crystal & space group & theory & r2SCAN+SOC band gap [eV] & measured \\
\hline
defect stannite zinc indium selenide & I$\bar{4}$2m & r²SCAN with spin–orbit coupling & 1.26 & ZnIn2Se4 (I-42m): band gap 1.82 eV (film, 293 K, optical absorption) \\
O$_{3}$PSTl$_{3}$ & P6$_{3}$ & r²SCAN with spin–orbit coupling & 2.53 & - \\
AlCl4 & #12 & r²SCAN with spin–orbit coupling & 2.86 & - \\
Hg11Ga4As4Br16 & C2/m & r²SCAN with spin–orbit coupling & 1.64 & - \\
Li2HgBr4 & I-4 & r²SCAN with spin–orbit coupling & 2.72 & - \\
AgIn3P2Te2 & P-4m2 & r²SCAN with spin–orbit coupling & 0.23 & - \\
AsCdPSn & Cc & r²SCAN with spin–orbit coupling & 0.37 & - \\
Cl$_{5}$Cs$_{2}$NbS & I4mm & r²SCAN with spin–orbit coupling & 2.16 & - \\
Br$_{2}$FLa$_{2}$N & Ibam & r²SCAN with spin–orbit coupling & 3.05 & - \\
NbNiGa & F-43m & r²SCAN with spin–orbit coupling & 0.28 & - \\
Cu$_{2}$S$_{4}$SiSr & I$\bar{4}$2m & r²SCAN with spin–orbit coupling & 1.72 & Cu2S4SiSr (P3121): band gap 3.04 eV (powder, 295 K, diffuse reflectance) \\
K$_{2}$CuCl$_{3}$ (potassium trichlorocuprate(I)) & Pnma & r²SCAN with spin–orbit coupling & 2.63 & - \\
MgO$_{6}$Pd$_{3}$ & Cmmm & r²SCAN with spin–orbit coupling & 0.49 & - \\
NO$_{2}$PaSr & I4/mcm & r²SCAN with spin–orbit coupling & 1.82 & - \\
Ra3As2S8 & P-3m1 & r²SCAN with spin–orbit coupling & 1.62 & - \\
Mg$_{2}$S$_{4}$Zr & P4$_{1}$22 & r²SCAN with spin–orbit coupling & 1.84 & - \\
Tl$_{2}$SeO$_{4}$ (thallium selenate) & P2$_{1}$2$_{1}$2$_{1}$ & r²SCAN with spin–orbit coupling & 3.68 & - \\
C$_{28}$H$_{34}$CdN$_{6}$O$_{10}$ & P$\bar{1}$ & r²SCAN with spin–orbit coupling & 3.55 & - \\
H$_{6}$IrLiTl$_{2}$ & P$\bar{3}$m1 & r²SCAN with spin–orbit coupling & 2.10 & - \\
B$_{3}$H$_{12}$La & Fm$\bar{3}$c & r²SCAN with spin–orbit coupling & 5.25 & - \\
Al$_{2}$Ca$_{3}$F$_{2}$O$_{13}$Si$_{3}$Ti & P$\bar{1}$ & r²SCAN with spin–orbit coupling & 3.66 & - \\
LiO$_{2}$Rb$_{5}$Se & P4/mmm & r²SCAN with spin–orbit coupling & 1.24 & - \\
C$_{12}$H$_{28}$N$_{4}$O$_{2}$P$_{2}$ & P$\bar{1}$ & r²SCAN with spin–orbit coupling & 2.94 & - \\
scheelite-type sodium bismuth tungstate & I$\bar{4}$ & r²SCAN with spin–orbit coupling & 2.92 & NaBiW2O8 (alloy, I41/a): band gap 3.5 eV (300 K, optical transmission) \\
Na2ZnPtO4 & P2/m & r²SCAN with spin–orbit coupling & 1.44 & - \\
AgSbSe & Pnma & r²SCAN with spin–orbit coupling & 0.10 & - \\
Cl$_{6}$KSrY & P$\bar{3}$1c & r²SCAN with spin–orbit coupling & 5.76 & - \\
C11H10BF2IN2 & P-1 & r²SCAN with spin–orbit coupling & 1.82 & - \\
Mg$_{2}$RaSe$_{3}$ & Immm & r²SCAN with spin–orbit coupling & 2.24 & - \\
Bi$_{2}$OS$_{2}$ & C2/m & r²SCAN with spin–orbit coupling & 1.22 & Bi2OS2 (P4/nmm): optical gap 0.99 eV (from a Tauc plot that assumes a direct transition, at an unstated temperature, by diffuse reflectance, on a powder) \\
CaMgS$_{2}$ & Cmcm & r²SCAN with spin–orbit coupling & 3.38 & - \\
AsK & P2$_{1}$2$_{1}$2$_{1}$ & r²SCAN with spin–orbit coupling & 1.01 & - \\